Simulation summary

PET-OMAD-S (machine-learned potential) predicts that SnMg2PBr3 [No. 123] has a volume of 25 Å^3/atom.

optB88-vdW gives Al6TaTi [No. 12] ((001) biaxial strain, ε = +2%) a D(E) averaged from about 0.2 eV below to about 0.2 eV above E_F of 0.300 states/eV per atom.

DFT-r2SCAN predicts that Mn3CaSr2O6 [No. 69] has a theoretical gap between occupied and unoccupied bands at the sampled k-points (may overestimate the band gap, reported as 0 below 0.1 eV) of 0.13 eV.

DFT-PBE gives SrNaP [No. 189] ((0001) biaxial strain, ε = -0.5%) a volume of 25 Å^3/atom.

DFT (LDA) gives Hf3SnO8 [No. 156] ((0001) biaxial strain, ε = +1%) a lattice parameter a of 6.334 angstrom, a lattice constant c of 10.09 angstrom, a D_calc of 3.707 g/cm3, a mean NN distance of 1.920 angstrom, a shortest Sn–X distance (X in the first shell) of 1.921 angstrom and a longest Sn–neighbour distance in the first coordination sphere of 1.925 angstrom.

BLYP+D3(BJ) predicts that Bi3Se4Br [No. 12] (ε = +1.6% along [010], all other strain components zero) has a theoretical direct gap E_g,dir of 1.038 eV.

RPBE gives ordered Zr0.25Ti1.75N [No. 38] ([001] axis strained uniaxially by -3%) a volume of 13 Å^3/atom.

DFT-PBE predicts that ordered Ge0.5Si2.5N4 [No. 6] ((001) biaxial strain, ε = +1.5%) has a lattice parameter a of 7.831 angstrom, a b-axis length of 3.000 angstrom, a lattice constant c of 7.708 angstrom, a D_calc of 3.458 g/cm3, a mean NN distance of 1.755 angstrom and a shortest Si–X distance (X in the first shell) of 1.726 angstrom.

DFT (LDA) gives MgO [No. 225] ((111) biaxial strain, ε = +3%) a volume of 9 Å^3/atom. Experimentally, unstrained MgO (Fm-3m) has a volume of 9.35 Å³/atom (300 K, diffraction).

GFN1-xTB (tight binding) predicts that ordered Sn0.0625Ge0.0625Si0.875 [No. 111] has an elastic tensor component C44 of 51.66 GPa, a ν (Hill average) of 0.282, an empirically estimated Vickers hardness of 6.354 GPa, a longitudinal acoustic velocity (polycrystalline average) of 7.192 km/s, a shear sound speed (polycrystalline) of 3.960 km/s and a θ_D from the mean sound velocity of 464.7 K.

DFT (LDA) predicts that C3Si [P3m1] has a theoretical band-gap energy of 1.1 eV.

PBE+D3(BJ) predicts that SnSi5C6 [No. 146] has a hole effective mass (harmonic mean over directions) of 0.661 m_0.

DFT-r2SCAN gives Li5Hg [No. 187] a D_calc of 3.142 g/cm3, a mean NN distance of 2.981 angstrom, a lattice parameter a of 3.162 angstrom, a lattice constant c of 14.36 angstrom and a ⟨d⟩ from the Li site to its 12 NNs of 3.098 angstrom.

vdW-DF gives an atomically thin sheet of TaFeSe4 a work function φ of 4.9 eV.

DFT-PBE gives SnSi2O6 [No. 21] (external pressure of 5 GPa) a longest Sn–neighbour distance in the first coordination sphere of 1.933 angstrom and a relative volume change of -6.113 %.

DFT-PBE predicts that hexagonal FeSe [No. 194] (remark: without LO-TO splitting) has a top zone-centre optical mode of 201 1/cm.